Calculated properties

## CaRhBi2 [P4/nmm]
r²SCAN results
enthalpy of formation: -0.55 eV atom⁻¹

## Th2NiSi2 [C2/m]
r²SCAN results
crystal density: 9.20 g/cm3
formation energy ΔE_cp relative to the most competing phases: 82 meV/atom
atomization energy per atom: 5.91 eV atom⁻¹
Fermi-level density of states: 0.41 per eV per atom

## cubic antiperovskite Ca3GeO [Pm-3m]
r²SCAN results
enthalpy of formation: -1.74 eV atom⁻¹

## Ag2GeO3 [P2_12_12_1, no. 19]
r2SCAN+rVV10 results
bulk modulus B_0: 94 GPa

## MgZnSi2P4 [I-4, no. 82]
r²SCAN results
bulk modulus B_0: 86 GPa

## CdGa2SiAs4 [I-42m, no. 121]
AFQMC on cohesion (against r2SCAN) results
AFQMC correction to E_coh: 0.06 eV atom⁻¹

## Y2TeSe2 [Immm], (103) surface
r2SCAN+rVV10 results
surface energy: 0.59 J m-2

## CuBSeS [Cc, no. 9]
AFQMC on the volume (with the RPA's size correction) results
AFQMC bulk modulus: 118.8 GPa
AFQMC atomic volume: 15.31 Å³ per atom
auxiliary-field quantum Monte Carlo correction to the volume: -0.7 %

## Sm4InSe2 [Cmcm]
r2SCAN+rVV10 results
average volume per atom: 28.6 Å³ per atom

## hafnium vanadium germanide (HfVGe) [I4/mmm, no. 139]
PBEsol+DMFT at 600 K with a fixed double counting, paramagnetic results
DMFT-calculated electronic gap of the paramagnet: 0.0 eV
mass enhancement m*/m from DFT+DMFT: 1.23
Sommerfeld coefficient γ per formula unit from DMFT: 4.9 mJ/(mol K²)
instantaneous local moment from dynamical mean-field theory: 1.869 μB
long-time local moment from DMFT: 0.23 μB

## Y2Co2Al intermetallic [Immm, no. 71], NM calculation
r²SCAN results
crystal density: 5.84 g/cm3
atomization energy per atom: 4.49 eV atom⁻¹
Fermi-level density of states: 0.846 per eV per atom

## Zn2SiO4-I, NM calculation
r²SCAN results
average volume per atom: 12.4 Å³ per atom
experiment: Zn2SiO4 (R-3): volume = 12.46 Å³/atom (diffraction)